First-principles data

In experiments on CsPbI3 (Pnma), a = 8.864, b = 12.484, c = 8.578 Å (295 K, diffraction, on the paper's own axes).
Q: What does PBEsol give for delta-CsPbI3 (Pnma)?
A: The volumetric mass density is 5.484 g cm⁻³, the average nearest-neighbor distance is 3.291 Å, the lattice constant a is 10.41 Å, the b is 4.758 Å, the length of lattice vector c is 17.63 Å and the minimum nearest-neighbour distance for Pb is 3.078 Å.

Task: estimate the LDA result for mercury antimonide (HgSb3) (Pm-3m).
Answer: volumetric mass density 9.254 g cm⁻³, average nearest-neighbor distance 3.299 Å, lattice constant a 4.665 Å and mean bond length between the Sb site and its 12 nearest neighbours 3.299 Å

Q: What does PBEsol give for Heusler MnNi2Sn (Fm-3m) (+1% uniaxial strain along [110])?
A: The volumetric mass density is 9.105 g cm⁻³, the average nearest-neighbor distance is 2.579 Å, the min. Mn–1NN distance is 2.578 Å, the longest Mn–neighbour distance in the first coordination sphere is 2.589 Å and the mean transverse strain ε_trans is -0.406 %.

Task: estimate the LDA result for silver lead aluminum arsenide (AgPbAlAs2) (Pmmm).
Answer: volumetric mass density 6.267 g cm⁻³, average nearest-neighbor distance 2.648 Å, lattice constant a 3.687 Å, b 4.865 Å, length of lattice vector c 7.267 Å and mean bond length between the Ag site and its 4 nearest neighbours 2.674 Å

Q: What does PBEsol give for Mg6S5Se (P3m1)?
A: The volumetric mass density is 2.307 g cm⁻³, the average nearest-neighbor distance is 2.454 Å, the lattice constant a is 4.033 Å, the length of lattice vector c is 19.68 Å and the mean bond length between the Mg site and its 4 nearest neighbours is 2.467 Å.

Q: What does PBEsol give for Hf2VCN2 (I4mm) (remark: not the ground state; doubtful)?
A: The volumetric mass density is 11.46 g cm⁻³.

Experimentally, Sc2O3 (cubic, Ia-3) has a density of 3.841 g/cm³ (theoretical density).
Task: estimate the PBEsol result for Sc2O3 (P-3m1).
Answer: volumetric mass density 4.238 g cm⁻³, average nearest-neighbor distance 2.092 Å, lattice constant a 3.355 Å, length of lattice vector c 5.544 Å and minimum nearest-neighbour distance for Sc 2.020 Å

Q: What does LDA give for lithium chloride (Li2Cl3) (R-3c)?
A: The volumetric mass density is 2.305 g cm⁻³, the average nearest-neighbor distance is 2.371 Å, the lattice constant a is 6.296 Å, the length of lattice vector c is 15.14 Å and the mean bond length between the Li site and its 6 nearest neighbours is 2.445 Å.